Computed values

Measurements on InN (F-43m) find a highest zone-centre phonon of 457 cm⁻¹ (film, Raman scattering). Calculations on cubic indium nitride (space group F-43m) (biaxial ε∥ = -2.4%, (001) plane) with PBE+D3(BJ) (remark: without LO-TO splitting) yield a top optical phonon of 478 cm-1.
With DFT-PBEsol, we obtain for tetragonal ordered AlP0.5Sb0.5 (space group P4/mmm) (under 6 GPa pressure) a lattice constant a of 3.755 Å, a lattice constant c of 5.266 Å, a density of 4.623 g/cm³, a mean distance to the nearest neighbour of 2.633 Å, a shortest distance from Al to its first shell of neighbours of 2.633 Å and a longest distance from Al to its first shell of neighbours of 2.655 Å.
Experiment gives GaN (zincblende, F-43m) at ambient pressure an electron mass of 0.15 m_e (band edge). With optB88-vdW, we obtain for zinc-blende gallium nitride (space group F-43m) (under 3 GPa pressure) a mean electron mass of 0.15 m_e.
Calculations on rhombohedral BiSbSTe2 (space group R3m) with PET-OMat-S+D3(BJ) (machine-learned potential) yield a shear modulus (Hill average) of 20.74 GPa, a Young's modulus (Hill average) of 52.75 GPa, an elastic constant C11 of 76.40 GPa, an elastic constant C12 of 23.97 GPa, an elastic constant C13 of 27.10 GPa and an elastic constant C33 of 46.37 GPa.
In experiments on unstrained Bi2Se3 (R-3m), the band gap is 0.29 eV. Calculations on rhombohedral Bi2Se3 (space group R-3m) (-2% biaxial strain in the (0001) plane) with DFT (LDA) (remark: doubtful: the gap is so narrow that the bands may be crossed or inverted) yield a theoretical smallest direct gap of 0.142 eV.
Experimentally, unstrained MnTe (P63/mmc) has a volume of 25.20 Å³/atom (diffraction). Calculations on α-MnTe (space group P63/mmc) (-0.5% uniaxial strain along [1-100]) with MACE-MPA-0 (machine-learned potential) yield a volume of 23.9 Å³/atom.
With DFT-PBE, we obtain for a 2D sheet of AuSb (using the InSb cell parameters) a mean distance to the nearest neighbour of 2.729 Å, a height between the outermost atoms of 2.873 Å and a mean distance from the Au site to its 8 nearest neighbours of 3.006 Å.
With PBE+D3(BJ), we obtain for orthorhombic ordered Ga0.75Al0.25P (space group Pmm2) (uniaxially strained by -3% along [001]) a mean electron mass of 0.31 m_e.
Experimentally, NbC (Fm-3m) has a volume of 11.16 Å³/atom (diffraction). Calculations on NbC (space group F-43m) with DFT-r2SCAN yield a volume of 14.3 Å³/atom.
With DFT-PBEsol, we obtain for tetragonal MnInSrO4 (space group I4mm) (remark: not the ground state) a density of states within about 0.2 eV of the Fermi level of 0.306 states/eV per atom, a spin polarisation near the Fermi level of -30.02 % and a largest spin moment on one atom of 3.027 μB.
With PET-OMat-S (machine-learned potential), we obtain for orthorhombic Sb3O7F (space group Cmmm) a volume of 12.4 Å³/atom.
With DFT-PBEsol, we obtain for tetragonal ordered Hf0.25Ti0.25Zr0.5O2 (space group P-42m) (uniaxial [001] strain of -3%, laterally clamped) an energy relative to the unstrained cell of 13.32 meV/atom and a uniaxial stress, positive in tension of -13.83 GPa.